Simulation summary

At the r2SCAN+U level, BaWF6 (#12) shows a pressure derivative of the band gap of -9.2 meV/GPa, a computed ∂Eg/∂(ln V) of 0.37 eV, a computed aV (lowest direct gap) of 0.22 eV, a d(log moment)/d(log volume) of 0.02 and a bulk modulus of elasticity of 39.9 GPa.

According to r²SCAN, Si (#12) has a pressure derivative of the band gap of -16.7 meV/GPa, a computed ∂Eg/∂(ln V) of 1.47 eV, a computed aV (lowest direct gap) of 0.88 eV and a bulk modulus of elasticity of 87.9 GPa. In the lab, Si (Fd-3m) shows a pressure slope of the gap of -14.3 meV/GPa (indirect). In the lab, Si (diamond, Fd-3m) shows a bulk modulus of 98.8 GPa.

At the r²SCAN level, La5Gd3O12 (P1) shows a pressure derivative of the band gap of 13.9 meV/GPa, a computed ∂Eg/∂(ln V) of -1.76 eV, a d(log moment)/d(log volume) of 0.02 and a bulk modulus of elasticity of 127 GPa.

At the r²SCAN level, fluorite ThO2 shows a pressure derivative of the band gap of 8.0 meV/GPa, a computed ∂Eg/∂(ln V) of -1.59 eV, a computed aV (lowest direct gap) of -1.63 eV and a bulk modulus of elasticity of 200 GPa. Measurements on it find a bulk modulus of 193 GPa (fluorite).

At the r2SCAN+rVV10 level, Tl2CdSnTe4 (I-42m) shows a pressure derivative of the band gap of -193 meV/GPa, a computed ∂Eg/∂(ln V) of 5.08 eV, a computed aV (lowest direct gap) of 3.88 eV and a bulk modulus of elasticity of 26.3 GPa.

At the r2SCAN+rVV10 level, AlSn4Sb5 (#160) shows a pressure derivative of the band gap of -307 meV/GPa, a computed ∂Eg/∂(ln V) of 5.34 eV, a computed aV (lowest direct gap) of 1.20 eV and a bulk modulus of elasticity of 17.4 GPa.

At the r²SCAN level, Pb3O5 (Cmce) shows a pressure derivative of the band gap of 28.0 meV/GPa, a computed ∂Eg/∂(ln V) of -2.94 eV, a computed aV (lowest direct gap) of -2.95 eV and a bulk modulus of elasticity of 105 GPa.

At the r2SCAN+rVV10 level, K2Ag2ThTe4 (#12) shows a pressure derivative of the band gap of -84.3 meV/GPa, a computed ∂Eg/∂(ln V) of 2.44 eV, a computed aV (lowest direct gap) of 2.44 eV and a bulk modulus of elasticity of 29.0 GPa.

According to r2SCAN+rVV10, NaTlAl2Cl8 (#148) has a pressure derivative of the band gap of 91.1 meV/GPa, a computed ∂Eg/∂(ln V) of -1.63 eV, a computed aV (lowest direct gap) of -1.58 eV and a bulk modulus of elasticity of 17.9 GPa.

At the r2SCAN+rVV10 level, C4H8N2OS (#14) shows a pressure derivative of the band gap of -80.9 meV/GPa, a computed ∂Eg/∂(ln V) of 1.04 eV, a computed aV (lowest direct gap) of 0.86 eV and a bulk modulus of elasticity of 12.9 GPa.

At the r²SCAN level, KAsO3 (#19) shows a pressure derivative of the band gap of 37.7 meV/GPa, a computed ∂Eg/∂(ln V) of -0.84 eV, a computed aV (lowest direct gap) of -1.07 eV and a bulk modulus of elasticity of 22.2 GPa.

According to r2SCAN+rVV10, K2OsBr6 (#139) has a pressure derivative of the band gap of -47.7 meV/GPa, a computed ∂Eg/∂(ln V) of 0.93 eV, a computed aV (lowest direct gap) of 0.51 eV, a d(log moment)/d(log volume) of 0.30 and a bulk modulus of elasticity of 19.5 GPa.

At the r²SCAN level, CuVS2 (#160) shows a pressure derivative of the band gap of 4.5 meV/GPa, a computed ∂Eg/∂(ln V) of -0.39 eV, a computed aV (lowest direct gap) of 0.32 eV, a d(log moment)/d(log volume) of 3.47 and a bulk modulus of elasticity of 87.5 GPa.

At the r2SCAN+U level, Sr2Fe2O5 (#55) shows a pressure derivative of the band gap of -8.2 meV/GPa, a computed ∂Eg/∂(ln V) of 1.00 eV, a computed aV (lowest direct gap) of 0.85 eV, a d(log moment)/d(log volume) of 0.16 and a bulk modulus of elasticity of 122 GPa.

According to r2SCAN+U, Cr2Te4O11 (#14) has a pressure derivative of the band gap of -35.5 meV/GPa, a computed ∂Eg/∂(ln V) of 2.04 eV, a computed aV (lowest direct gap) of 2.07 eV, a d(log moment)/d(log volume) of 0.08 and a bulk modulus of elasticity of 57.3 GPa.

According to r2SCAN+rVV10, PtSeS (C2/m) has a pressure derivative of the band gap of -208 meV/GPa, a computed ∂Eg/∂(ln V) of 6.56 eV, a computed aV (lowest direct gap) of 2.91 eV and a bulk modulus of elasticity of 31.5 GPa.

According to r2SCAN+U, K2CoWO2(PO4)2 (#92) has a pressure derivative of the band gap of -20.9 meV/GPa, a computed ∂Eg/∂(ln V) of 1.62 eV, a computed aV (lowest direct gap) of 1.79 eV, a d(log moment)/d(log volume) of 0.00 and a bulk modulus of elasticity of 77.3 GPa.

According to r²SCAN, gamma-Si3N4 has a pressure derivative of the band gap of 13.6 meV/GPa, a computed ∂Eg/∂(ln V) of -4.37 eV, a computed aV (lowest direct gap) of -4.08 eV and a bulk modulus of elasticity of 322 GPa. In the lab, it shows a bulk modulus of 290 GPa (cubic spinel (gamma), powder).

At the r2SCAN+U level, MoO(SO4) (#2) shows a pressure derivative of the band gap of -30.4 meV/GPa, a computed ∂Eg/∂(ln V) of 1.39 eV, a computed aV (lowest direct gap) of 1.39 eV, a d(log moment)/d(log volume) of 0.00 and a bulk modulus of elasticity of 45.6 GPa.

At the r²SCAN level, SnGeO3 (R-3) shows a pressure derivative of the band gap of -37.4 meV/GPa, a computed ∂Eg/∂(ln V) of 1.12 eV, a computed aV (lowest direct gap) of 0.80 eV and a bulk modulus of elasticity of 30.0 GPa.

According to r²SCAN, CsH3P2O6 (#2) has a pressure derivative of the band gap of 173 meV/GPa, a computed ∂Eg/∂(ln V) of -3.40 eV, a computed aV (lowest direct gap) of -3.62 eV and a bulk modulus of elasticity of 19.6 GPa.

According to r2SCAN+rVV10, C18H20Cl6N2O2Pt (#2) has a pressure derivative of the band gap of -28.5 meV/GPa, a computed ∂Eg/∂(ln V) of 0.36 eV, a computed aV (lowest direct gap) of 0.00 eV and a bulk modulus of elasticity of 12.7 GPa.

At the r2SCAN+U level, Al2CrF9 (#164) shows a pressure derivative of the band gap of 25.5 meV/GPa, a computed ∂Eg/∂(ln V) of -3.35 eV, a computed aV (lowest direct gap) of -3.35 eV, a d(log moment)/d(log volume) of 0.05 and a bulk modulus of elasticity of 132 GPa.

According to r²SCAN, K2BiMoO4(PO4) (#73) has a pressure derivative of the band gap of -35.5 meV/GPa, a computed ∂Eg/∂(ln V) of 1.86 eV and a bulk modulus of elasticity of 52.3 GPa.